Computed values

When MgPb2Sn2Te5 (Imm2) is calculated with HSE12, the volume is 32.0 Å³/atom. When tetragonal ordered Mg1.5Zn0.5In (P4/mmm, #123) is calculated with r2SCAN+SOC, the volume is 21.0 Å³/atom. When rhombohedral Sb2S2Se (R-3m, #166) (at 4.5 GPa) is calculated with HSE06+D3(BJ), the volume is 22.0 Å³/atom. When Mg2HgTe3 (Cc) is calculated with HSE06 hybrid DFT, the volume is 34.3 Å³/atom. When trigonal ZrPt2S2Se4 (P3m1, #156) is calculated with rVV10, the volume is 22.5 Å³/atom. When hexagonal VSe (P6_3/mmc, #194) (+2% uniaxial strain along [0001]) is calculated with MACE-MPA-0 (machine-learned potential) (remark: not the ground state), the volume is 18.0 Å³/atom. As measured, unstrained VSe (P63/mmc) has a volume of 16.59 Å³/atom (diffraction). When monoclinic Hf2Zr2Se3S2Te3 (Pm, #6) is calculated with r2SCAN+D3(BJ)-ATM, the volume is 27.5 Å³/atom. We ran HSE06+D3(BJ) on monoclinic LiSO3F (C2/m, #12) and found that its volume is 12.6 Å³/atom. Measurements on LiSO3F (C2/m) find a volume of 13.50 Å³/atom (diffraction). We ran SCAN+rVV10 on tetragonal Ga2AlBSb4 (P-42m, #111) and found that its volume is 25.8 Å³/atom. When hexagonal NaScO2 (P6_3/mmc, #194) is calculated with PET-OMat-S (machine-learned potential), the volume is 12.1 Å³/atom. In experiments on NaScO2 (R-3m), the volume is 11.77 Å³/atom (diffraction). When tetragonal Rb2KNbO4 (I-42m, #121) is calculated with HSE06 hybrid DFT, the volume is 23.7 Å³/atom. We ran r2SCAN meta-GGA on orthorhombic CaLu2O4 (Cmcm, #63) and found that its volume is 13.3 Å³/atom. Experimentally, CaLu2O4 (Pnma) has a volume of 13.29 Å³/atom (diffraction). We ran BLYP on Pt5Zn (Cmmm) and found that its volume is 16.3 Å³/atom. When Al3BN4 (P-43m) is calculated with HSE06 hybrid DFT, the volume is 9.2 Å³/atom. When orthorhombic SrMgPdSnGe (C222_1, #20) is calculated with PET-OMat-S (machine-learned potential), the volume is 23.5 Å³/atom. We ran HISS on FeCoB2 (Imm2) (remark: doubtful: a missing or small moment may come from starting with too little spin, or none) and found that its volume is 8.0 Å³/atom. When orthorhombic Au5Ag (Cmmm, #65) (+1% uniaxial strain along [010]) is calculated with PET-OMAD-S (machine-learned potential), the volume is 16.9 Å³/atom. When monoclinic RbHS (P2_1/m, #11) is calculated with r2SCAN meta-GGA, the volume is 26.6 Å³/atom. When tetragonal ZnHfSb (P4/nmm, #129) is calculated with DFT (PBEsol), the volume is 20.5 Å³/atom. When trigonal YScCSe (P-3m1, #164) is calculated with AM05, the volume is 17.8 Å³/atom. When orthorhombic PbSeS (Ima2, #46) is calculated with TPSS, the volume is 25.3 Å³/atom. We ran rigid-ion Morse (force field) on Zn2SiO4 (I-42d) and found that its volume is 11.3 Å³/atom. As measured, Zn2SiO4 (R-3) has a volume of 12.42 Å³/atom (diffraction). When trigonal Cs2TiCl6 (P-3m1, #164) is calculated with DFT-LDA, the volume is 26.2 Å³/atom. In the lab, Cs2TiCl6 (Fm-3m) shows a volume of 29.64 Å³/atom (diffraction). We ran EAM (force field) on Pt2Cu5Ni (I4/mmm) (-1% biaxial strain in the (100) plane) and found that its volume is 11.6 Å³/atom.